According to PBEsol, a (11-20)-oriented KLiMnCl6 surface [No. 149] (6.2 Å film) has a largest on-site spin moment of 2.911 μ_B. At the HSEsol level, a (11-20)-oriented TiIrGe surface [No. 187] (4.2 Å film) shows a calculated bandgap of 0.00 eV. When bulk TiIrGe (Pnma) is measured, the band gap is 0 eV (a metal, no gap). According to HSE06, a Li_Na center (11-fold site) in Na3CoO2 [No. 136] (1 in 24) has a lattice constant a of 9.314 Å, a unit-cell edge length c of 4.626 Å, an average distance from the impurity site to the 2 nearest atoms of 1.904 Å and a change in cell volume per atom of -1.018 %. At the r2SCAN level, a neutral V_Cd center (site 2 of 3) in ordered CdSe0.6Te0.4 [No. 119] (30-atom cell) shows a calculated largest E_g near the Fermi energy of 1.137 eV and a calculated energy gap between occupied and unoccupied states of 0.000 eV. As measured, CdSe0.6Te0.4 (hexagonal, P63mc) has a band gap of 1.55 eV (film, optical absorption). At the HSE06 level, a (010) slab of Au3In5Sn (about 14 Å thick ({110} on the underlying cubic axes), with Ag for the outermost In) shows a calculated bandgap of 0.00 eV. According to MACE-MPA-0 (machine-learned potential), a neutral O_i center in ScPd6Sn2 [No. 189] (27-atom cell, from the pure elements) has an E_form of -1.45 eV. At the PBEsol level, Ti2CoAl3 [P63/mmc] shows a lattice constant a of 5.067 Å and a unit-cell edge length c of 7.815 Å. According to PBEsol, AuAg5Zn6 [No. 65] has a lowest optical phonon frequency at Γ (imaginary shown as negative) of 21.27 1/cm.